DFT results

Task: estimate the LC-ωPBE result for GaBNAs (P-6m2) (-2% (0001) biaxial strain).
Answer: calculated energy band gap 4.1 eV

Q: What does LAK give for CaIrAu (Imma)?
A: The calculated energy band gap is 0.0 eV.

Task: estimate the DD-RSH-CAM result for ScAlN2 (P-4m2).
Answer: calculated energy band gap 3.9 eV

Task: estimate the TPSS result for CsTaOBrCl3 (P1).
Answer: calculated energy band gap 2.7 eV

Q: What does r2SCAN+D3(BJ) give for ZrNb2Se4Te2 (P3m1)?
A: The calculated energy band gap is 0.0 eV.

Q: What does DFT (PBEsol) give for Ca6SSe3Te2 (C2/m)?
A: The calculated energy band gap is 1.4 eV.

Task: estimate the HSE06 hybrid DFT result for CsLiZnO2 (P3m1).
Answer: calculated energy band gap 3.3 eV

Task: estimate the HSE06 hybrid DFT result for Ti2TaPb (P4/mmm).
Answer: calculated energy band gap 0.0 eV

Q: What does SCAN+rVV10 give for Ga3AlN2As2 (Cm) (lattice parameters set to Ga3AlN2P2 values)?
A: The calculated energy band gap is 0.0 eV.

Q: What does DFT (PBEsol) give for rhombohedral BiAlO3 (R3c)?
A: The calculated energy band gap is 2.8 eV.

Q: What does DFT (PBEsol) give for TiMoNi (Fmmm)?
A: The calculated energy band gap is 0.0 eV.

Task: estimate the DD-RSH-CAM result for Zn2GeO4 (Pbam).
Answer: calculated energy band gap 5.1 eV
In experiments on Zn2GeO4 (R-3), the band gap is 4.4 eV (powder, diffuse reflectance).